HSE12s run on (11-20) FePt2Au surface in R-3m, 6.9 Å thick layer (remark: doubtful: it includes the strain energy of another functional's geometry) finished: surface energy per unit area = 1.38 J/m^2
DFT (PBEsol) run on (001) HfGe surface in Fm-3m, 21.5 Å thick layer finished: N(E) within ~0.2 eV of EF = 0.216 states/eV per atom
PBEsol+DMFT run on Zr4RuPd in P4/mmm, neutral missing Zr atom (VZr) (13-fold site), 24 atoms/cell finished: largest screened d-shell local moment in the paramagnetic phase = 0.059 μB, largest instantaneous d-electron local moment = 1.482 μB
HSE06 hybrid DFT run on (101) Ti2Te surface in I4/mmm, 13.0 Å thick layer finished: N(E) within ~0.2 eV of EF = 0.694 states/eV per atom
DFT (PBEsol) run on (10-11) YAlSi2 surface in P-3m1, 10.1 Å thick layer finished: N(E) within ~0.2 eV of EF = 0.480 states/eV per atom
r2SCAN meta-GGA run on (001) Au4Cu2Zn3 surface in C2/m, 5.9 Å thick layer finished: mean nearest-neighbour distance = 2.640 Å, film thickness (nucleus to nucleus) = 3.727 Å, minimum distance between any two atoms = 2.635 Å
r2SCAN+rVV10 run on Sr2MgAu4Si3 in P-4m2, Ga on the Si site (GaSi) (4-fold site), 1 of 12 replaced finished: energy of substitution = -0.23 eV
r2SCAN meta-GGA run on Rh9BiP5 in P2, far pair finished: N(E) within ~0.4 eV of EF = 0.398 states/eV per atom
PET-OMat-S (machine-learned potential) run on SrZn2InGa in I4mm finished: volume = 23.0 Å³ per atom
DFT (PBEsol) run on ZnSiO3 in Ibam, Ga substituting for Si, 1 in 12 finished: net spin magnetic moment per cell = 0.901 μB, highest spin moment of any atom = 0.199 μB
r2SCAN meta-GGA run on (100) HfCuSiAs surface in P4/nmm, 7.2 Å thick layer finished: N(E) within ~0.2 eV of EF = 0.409 states/eV per atom
HSE06 hybrid DFT run on NiCu5In2 in P4/mmm, neutral O interstitial (O_{i}), 32 atoms/cell finished: N(E) within ~0.4 eV of EF = 0.260 states/eV per atom
GW (G0W0 from HSE06) run on InGaAs2 in Pmm2 finished: calculated largest Eg near the Fermi energy = 0.813 eV, calculated energy gap between occupied and unoccupied states = 0.813 eV; vs measured: Ga0.5In0.5As (alloy, F-43m): band gap = 0.81 eV
PBEsol+SOC run on SrMnCr2O8 in P-3 (remark: not the ground state) finished: highest spin moment of any atom = 4.119 μB, maximum absolute local orbital moment = 0.003 μB
AM05 run on HfNi6Sb in P4/mmm finished: N(E) within ~0.4 eV of EF = 0.537 states/eV per atom
MS-PBEl run on Y2ScAg in P4/mmm finished: N(E) within ~0.4 eV of EF = 1.430 states/eV per atom
r2SCAN+rVV10 run on Be12Pd in I4/mmm, Cd on the Pd site (CdPd), 1 of 4 replaced (remark: doubtful: it includes the strain energy of another functional's geometry) finished: energy of substitution = 3.32 eV
HSE06 hybrid DFT run on Ni5SbGe2S8 in P-42m, middle pair finished: N(E) within ~0.4 eV of EF = 0.502 states/eV per atom
optPBE-vdW run on Pb2Sn2HgS5 in Cm, Br on the S site (BrS) (site 5 of 5), 1 of 15 replaced (remark: doubtful: it includes the strain energy of another functional's geometry) finished: energy of substitution = -0.02 eV
BEEF-vdW run on (110) SrMg2Au surface in Cmcm, 12.3 Å thick layer finished: N(E) within ~0.2 eV of EF = 0.728 states/eV per atom
DFT (PBEsol) run on Hf2TaIr in P4/mmm, neutral missing Ir atom (VIr), 32-atom simulation cell, with respect to the elemental phases finished: defect formation energy = 2.27 eV
r2SCAN meta-GGA run on BaCuCoF6 in C2 finished: highest spin moment of any atom = 2.712 μB
HSE06 hybrid DFT run on EuNiSi2 in Cmcm, (001) surface, 4.0 Å film (remark: not the ground state) finished: E_vac − EF = 3.65 eV
rev-vdW-DF2 run on NbMo3S3Se5 in Cm, neutral missing Mo atom (VMo) (next to 2 S and 4 Se), 24-atom simulation cell, with respect to the elemental phases (remark: doubtful: it includes the strain energy of another functional's geometry) finished: defect formation energy = 5.11 eV
HSE12 run on Sr3Ag8In3 in C2/m, Sn on the In site (SnIn) (next to 6 Ag and 2 In), 1 of 6 replaced finished: N(E) within ~0.4 eV of EF = 0.374 states/eV per atom
PET-OMat-S (machine-learned potential) run on Sr3CaZn2 in P4/mmm finished: volume = 36.0 Å³ per atom
DFT (PBEsol) run on SrPtNiGa2 in P4/nmm, neutral Sr interstitial, 30-atom cell finished: N(E) within ~0.4 eV of EF = 0.529 states/eV per atom
DFT (PBEsol) run on ThCr2Si2-type LaCo2P2 in I4/mmm finished: a = 3.727 Å, unit cell dimension c = 11.07 Å, ρ = 6.885 g/cm^3, mean nearest-neighbour distance = 2.371 Å, minimum distance between any two atoms = 2.191 Å; vs measured: a = 3.815, c = 11.04 Å
DFT (PBEsol) run on Cr2ZrS4, (001) film, thickness: approx. 11 Å, indexing: ordered cell, substitution: O for outermost S finished: E_vac − EF = 5.19 eV
DFT (PBEsol) run on Mo3Co3Al2 in R32, Cu on the Al site (CuAl), 1 of 8 replaced finished: N(E) within ~0.4 eV of EF = 0.888 states/eV per atom
DFT (PBEsol) run on TiNi6Ge6 in P6/mmm finished: volume = 12.8 Å³ per atom
rev-vdW-DF2 run on (11-20) Ba3SnN surface in P63/mmc, 15.1 Å thick layer finished: N(E) within ~0.2 eV of EF = 0.837 states/eV per atom